{"compound": "zinc-blende CdS", "method": "GGA-PBEsol", "volume [Å³/atom]": 24.6, "lab value": "volume = 24.81 Å³/atom (diffraction)"}
{"compound": "ordered In₀.₅Al₀.₅N(112̄0) surface", "space_group": "P3m1, No. 156", "system": "film 5.0 angstroms in thickness", "method": "GGA-PBE", "ionization energy [eV]": 5.09}
{"compound": "Fe4TeS7", "space_group": "R3", "method": "PET-OMat-S (machine-learned potential)", "shear modulus (Hill average) [GPa]": 118.6, "Young's modulus (Hill average) [GPa]": 281.7, "highest zone-centre vibration of the computed cell [cm⁻¹]": 438.3, "energy of mixing from FeTe2 and FeS2 in the Pa-3 structure [meV/atom]": 79.68, "Poisson's ratio (Hill average)": 0.187, "longitudinal speed of sound in a polycrystal [km/s]": 7.378}
{"compound": "Sr₂HfSnO₆(100) surface", "space_group": "I4/m, No. 87", "system": "film 5.8 angstroms in thickness", "method": "r²SCAN", "electron affinity [eV]": 2.06}
{"compound": "CdZnSSe", "space_group": "R3m, No. 160", "system": "neutral Zn vacancy, simulation box of 28 atoms", "method": "HSEsol", "calculated widest gap near the Fermi level [eV]": 1.755, "net spin moment of the cell [μB]": 2, "largest spin moment on one atom [μB]": 0.231, "lab value": "Cd0.5Zn0.5S0.5Se0.5 (wurtzite, P63mc): band gap = 2.43 eV (film, 300 K, optical transmission)"}
{"compound": "InN", "space_group": "F4̄3m, No. 216", "system": "C substituting for N, 1 in every 16 substituted", "method": "GGA-PBEsol", "substitution energy [eV]": 3.15}
{"compound": "Ge₂N₂O(110) surface", "space_group": "Imm2, No. 44", "system": "film 8.8 angstroms in thickness", "method": "PET-MAD-S 1.6 (machine-learned potential)", "surface energy [J/m2]": 1.75}
{"compound": "Mg5Au", "space_group": "R32", "system": "(10-10) surface, 4.6 Å film", "method": "GGA-PBE", "density of states within about 0.2 eV of the Fermi level [states/eV per atom]": 0.542}
{"compound": "Al₃Zn", "space_group": "P6₃/mmc, No. 194", "method": "LDA", "density of states within about 0.4 eV of the Fermi level [states/eV per atom]": 0.406}
{"compound": "Ba₂SrSi₆", "space_group": "P1̄, No. 2", "system": "neutral Sr vacancy, 36-site supercell, all Δμ = 0 relative to the elemental phases", "method": "r²SCAN", "defect formation energy [eV]": 2.59}
{"compound": "K₂Hg₂BiSb", "space_group": "P6̄m2, No. 187", "method": "GGA-PBEsol", "lattice constant a [Å]": 4.885, "lattice constant c [Å]": 10.18}
{"compound": "In3NPAs", "space_group": "P3m1", "system": "(11-20) surface, 6.0 Å film", "method": "PET-MAD-S 1.6 (machine-learned potential)", "surface energy [J/m2]": 0.59}
{"compound": "InI(001) surface", "space_group": "Cmcm, No. 63", "system": "film 11.7 angstroms in thickness", "method": "BLYP", "electron affinity [eV]": 3.32}
{"compound": "Cd₃SSeTe(010) surface", "space_group": "Imm2, No. 44", "system": "film 8.9 angstroms in thickness", "method": "HSE06@PBE", "ionization energy [eV]": 5.92}
{"compound": "Au2In3Sn", "space_group": "R3m", "method": "PET-OMAD-S (machine-learned potential)", "lowest optical phonon at the zone centre (negative if imaginary) [cm⁻¹]": 27.15}
{"compound": "In₂GaTe₂Se(112̄0) surface", "space_group": "P3m1, No. 156", "system": "film 4.2 angstroms in thickness", "method": "r²SCAN", "mean distance to the nearest neighbour [Å]": 2.740, "distance between the film's outermost nuclei [Å]": 2.830, "shortest distance between two atoms [Å]": 2.489}
{"compound": "CuInSe2", "space_group": "P3m1", "system": "(11-20) surface, 6.1 Å film", "method": "PBE+D3(BJ)", "ionization energy [eV]": 5.02, "lab value": "CuInSe2 (I-42d): ionisation energy = 5.65 eV (single crystal, (011) face, photoelectron spectroscopy)"}
{"compound": "NiO8ICl", "space_group": "R3", "system": "sheet, 1 layer", "method": "r²SCAN", "mean electron mass [m_e]": 0.67}
{"compound": "C", "space_group": "R3̄m, No. 166", "method": "optB86b-vdW", "calculated band gap [eV]": 0.00, "lab value": "C (phase not stated): band gap = 5.5 eV (293 K, insulating carbon)"}
{"compound": "Li₂Si(112̄0) surface", "space_group": "R3̄m, No. 166", "system": "film 8.6 angstroms in thickness", "method": "PBE+D3(BJ)", "work function [eV]": 3.08}
{"compound": "ordered MgS₀.₅Te₀.₅", "space_group": "P3m1, No. 156", "method": "LDA", "lattice constant a [Å]": 4.240, "lattice constant c [Å]": 6.880}
{"compound": "2H-SnS₂", "system": "2D form, 2L", "method": "r²SCAN+rVV10", "electron affinity [eV]": 5.18, "lab value": "SnS2 (P-3m1): electron affinity = 4.24 eV"}
{"compound": "AgMg₃(0001) surface", "space_group": "P6₃/mmc, No. 194", "system": "film 4.9 angstroms in thickness", "method": "LDA (VWN)", "remark": "doubtful: it includes the strain energy of another functional's geometry", "surface energy [J/m2]": 0.84}
{"compound": "BaTi₂As₂O", "space_group": "P4/mmm, No. 123", "system": "N substituting for O, 1 in every 4 substituted", "method": "GGA-PBEsol", "lattice constant a [Å]": 4.020, "lattice constant c [Å]": 7.161, "mean distance from the doped site to its 4 nearest neighbours [Å]": 1.983, "change in volume per atom [%]": -0.397}